{"formula": "Zn₃CaRb₂F₁₂", "sg": "#166", "xc": "DFT (r2SCAN)", "total magnetic moment per atom [Bohr magnetons per atom]": 0.1}
{"formula": "FeCuLa₂O₆", "sg": "#14", "xc": "DFT (r2SCAN)", "Curie temperature (Tc) [K]": 740, "mean-field estimate of the ordering temperature [K]": 959, "Weiss constant θ [K]": -432, "magnon bandwidth [meV]": 471, "spin-wave stiffness constant D [meV Å²]": 1120, "micromagnetic exchange constant [pJ/m]": 11}
{"formula": "Fe₅Mn₃Ca₅Sr₃O₂₄", "sg": "#1", "xc": "r2SCAN+U", "single-crystal elastic constant C44 [GPa]": 90.7, "single-crystal elastic constant C55 [GPa]": 99.1, "single-crystal elastic constant C66 [GPa]": 99.8, "single-crystal elastic constant C14 [GPa]": -12.1, "single-crystal elastic constant C15 [GPa]": -1.6, "single-crystal elastic constant C16 [GPa]": 1.6}
{"formula": "ScPd2Cu2", "sg": "C2/m", "xc": "DFT (r2SCAN)", "CIELAB lightness L*": 76, "a* (CIELAB colour)": -1, "b*": 1, "CIE 1976 a,b chroma": 1}
{"formula": "Li3CeY2S6", "sg": "C2/m", "xc": "DFT (r2SCAN)", "onset of opposite-spin states below the top of the valence band [eV]": 1.83, "energy separation between the spin-up and spin-down conduction band minima [eV]": 0.07}
{"formula": "ZnHgBaF₆", "sg": "#149", "xc": "DFT (r2SCAN)", "magnitude of CQ(Zn) [MHz]": 0.574, "position of the highest-frequency peak in the zinc NQR spectrum [MHz]": 0.172, "Vzz at the F nucleus [×10²¹ V/m²]": -5.90, "η of the EFG at F": 0.50}
{"formula": "In₂Ca₂Sr₂N", "sg": "#141", "xc": "DFT (r2SCAN)", "ε″ (interband, 3 eV)": 9.4, "ε″ (interband, 5 eV)": 4.7}
{"formula": "TaS₂", "sg": "#166", "xc": "r2SCAN+rVV10", "remark": "metallic, and in good metals electrons carry most of the heat", "Pugh ratio (K/G)": 1.75, "compressional wave velocity [km s⁻¹]": 3.54, "transverse wave speed cT [km s⁻¹]": 2.02, "mean sound velocity vm [km s⁻¹]": 2.24, "characteristic Debye temperature Θ [K]": 246, "minimum lattice thermal conductivity κ_min [W/(m K)]": 0.57, "lab value": "TaS2 (2H, CDW state, P63/mmc): Debye temperature = 249 K (single crystal, calorimetric, low-temperature specific heat)"}